Computed values

ScBr$_2$Cl (C2/m, no. 12) by HSE06+D3 -> magnetic moment 0.00 Bohr magnetons per atom
Ac$_4$GeSe$_3$ (I4/mmm, no. 139) by r²SCAN -> current spin polarisation (positive for majority spin) 0.00 %, lowest Drude plasma frequency in any crystal direction 3.43 eV, largest principal value of the plasma frequency tensor 3.92 eV, electron mean free path–resistivity product λρ_0 24.7 10⁻¹⁶ Ω m², ρλ along the best axis 22.9 10⁻¹⁶ Ω m², ρ$_{0λ}$ along the worst transport axis 29.3 10⁻¹⁶ Ω m²
BaMnTeO$_6$ (P312, no. 149), temperature: 300, mass of: Ba, mass: 40.0 by Boltzmann equation in the hybrid HSE06, with Ba's mass set to 40 -> phonon ⟨Γ/ω⟩ at 300 K (HSE06, BTE, modified mass for one element) 0.95 %, coherence fraction κ$_C$/κ$_L$ at 300 K (HSE06 phonon BTE, one element's mass changed) 1.63 %, 4ph share of the total scattering rate of heat-carrying phonons at 300 K (HSE06 phonon BTE, mass substitution on one element) 3.8 %, MFP above which phonons carry half of the heat at 300 K (HSE06 Boltzmann transport, mass of one element altered) 35.4 nm
orthorhombic TbNi(SO4)(OH)3 (Pnma) by r2SCAN+DMFT at 600 K with no U on the anions (remark: 4f levels left out) -> optical absorption edge of the insulator at α = 5 μm⁻¹ from dynamical mean-field theory 6.5 eV, solar-weighted absorptance of the 200-nm-thick insulator film from dynamical mean-field theory 0.00 %, α$_{DMFT}$(λ = 633 nm) 0.0 per μm, 633 nm optical reflectivity within DMFT 7 %, paramagnetic-phase gap from DMFT optics 4.5 eV
ScCu$_3$Al$_2$ intermetallic (P-3m1, no. 164) by r²SCAN -> magnetic moment 0.00 Bohr magnetons per atom
Cu$_2$MgSiSe$_2$S$_2$ (Pmn2$_1$, no. 31) by r²SCAN -> density ρ 4.12 g/cm3, formation energy ΔE$_{cp}$ relative to the most competing phases 27 meV/atom, cohesive energy of the solid 3.88 eV per atom
Ca$_3$IrO$_6$ (calcium iridium oxide) (R-3, no. 148) by r²SCAN -> G 48 GPa, modulus of elasticity in tension 125 GPa
Ba$_2$In$_7$Ge (barium indium germanide) (P-4m2, no. 115) by r²SCAN -> logarithmic moment ω$_{log}$ of the Eliashberg spectral function at the r2SCAN level 6.1 meV, λ$_L$ (clean limit, r2SCAN) 59 nm, clean-limit coherence length (r2SCAN) 4181 nm, electron–phonon coupling constant times mean square phonon energy in r2SCAN 39 meV²
Y$_2$Zr$_2$N$_3$ (yttrium zirconium nitride) (C2/m, no. 12), (101) face by r²SCAN -> surface energy γ 1.54 J/m2
Mg$_2$ZnP$_2$ (magnesium zinc phosphide) (P3m1, no. 156), (0001) face by r²SCAN -> surface energy γ 0.71 J/m2
BaAg3In3 (Pmmn) by r2SCAN+rVV10 -> maximum zone-center phonon frequency without the nonanalytic correction 155 1/cm, lowest optic-mode frequency ω$_{opt}$,min 32 1/cm, frequency of Ba vibrating in phase with its periodic images 84.8 1/cm
Ba$_7$In$_3$O$_2$ (barium indium oxide) (Cmmm, no. 65) by r²SCAN -> G 18 GPa, modulus of elasticity in tension 45 GPa
BaSe2S (P21), temperature: 600, bands: hse06, doping: 19 by Boltzmann transport with scattering in proportion to the density of states (r2SCAN's bands fitted to HSE06's, with spin-orbit coupling) -> S (n$_e$ = 10¹⁹ cm⁻³, T = 600 K, τ⁻¹ ∝ DOS) -338 μV K⁻¹, S (p = 10¹⁹ cm⁻³, T = 600 K, 1/τ ∝ DOS) 434 μV K⁻¹
Pd$_4$Au$_5$ intermetallic (I4/mmm, no. 139) by r2SCAN, intrinsic part, bands filled at 300 K -> r2SCAN spin Hall conductivity with spin polarization parallel to the spin current 86 ħ/e S/cm, spin-Hall conductivity (SHC) at the r²SCAN level 534 ħ/e S/cm
NiCu$_7$ intermetallic (Fm-3m, no. 225) by r2SCAN, from the optical spectrum -> ħω_p (Drude) 6.30 eV
ordered Hf$_2$In$_{2.5}$Al$_{0.5}$ (211) (P4/m, no. 83) by r²SCAN -> surface energy γ 1.25 J/m2
Y$_{11}$Pd$_4$Al$_9$ intermetallic (Cmmm, no. 65) by r²SCAN -> G 40 GPa, modulus of elasticity in tension 102 GPa
B2 ScCu (Pm-3m) by r2SCAN+rVV10 -> formation energy -0.26 eV per atom
pyrite-type rhodium dioxide by r²SCAN -> density ρ 7.89 g/cm3, formation energy ΔE$_{cp}$ relative to the most competing phases 56 meV/atom, cohesive energy of the solid 4.59 eV per atom, density of states at the Fermi level 0.33 per eV per atom; vs expt.: RhO2 (tetragonal, P42/mnm): density = 7.2 g/cm³ (298 K)
antiperovskite La$_3$InC, wavelength: 555, thickness: 200 by PBEsol, for the best-conducting or the mean polarisation (remark: above a zero of ε1 at 0.82 eV that is too damped to count) -> lowest plasmon excitation energy (polarization-averaged or polarized along the best-conducting direction) 7.27 eV
MnP-type rhodium silicide by r2SCAN, from the optical spectrum -> ħω_p (Drude) 2.52 eV; vs expt.: RhSi (P213): plasma energy = 1.39 eV (give or take 0.08, from 10 to 295 K, by optical reflectivity, on a single crystal)
calcium plumbate (Ca$_2$PbO$_4$) (Pbam, no. 55) by DD-r2SCANH with spin-orbit coupling -> offset of the lowest direct gap above the band gap computed with DD-r²SCANH 0.30 eV
InZr$_2$Te$_4$ (indium zirconium telluride) (P2/m, no. 10) by PBEsol -> density ρ 6.02 g/cm3, formation energy ΔE$_{cp}$ relative to the most competing phases 31 meV/atom, density of states at the Fermi level 0.44 per eV per atom
Ba2CuTeO6 (C2/m) by r2SCAN+U with the gap of HSE06, with independent particles -> Im(ñ) of the film at 193 nm 0.34, film refractive index at 193 nm 2.08
Sr$_4$Ta$_2$O$_9$ (strontium tantalum oxide) (P-3c1, no. 165) by r2SCAN+rVV10 -> magnetic moment 0.00 Bohr magnetons per atom
Hf2Se3 (Cc), (010) surface by r²SCAN -> surface energy γ 0.66 J/m2
Zn$_2$SiTe$_4$ (I-4, no. 82) by HSE06 -> calculated band gap 1.60 eV
MgGa$_2$GeN$_4$ (I-42m, no. 121) by r²SCAN -> formation energy -0.67 eV per atom
Rb$_2$HgAsBr$_6$ (Fm-3m, no. 225) by G0W0@r2SCAN -> G0W0 band narrowing at the Fermi level (r2SCAN starting point) -4 %, G0W0 occupied bandwidth (r2SCAN starting point) 7.45 eV, Z(E$_F$) from r2SCAN-based G0W0 0.684
Ti$_6$IrAu intermetallic (Pm-3, no. 200), (321) face by r²SCAN -> WF 3.66 eV
CaCu2S2 (P-3m1) by r2SCAN+rVV10 -> magnetic moment 0.00 Bohr magnetons per atom
Ba$_3$Ag$_3$Zn intermetallic (Cmcm, no. 63) by r²SCAN -> G 10 GPa, modulus of elasticity in tension 27 GPa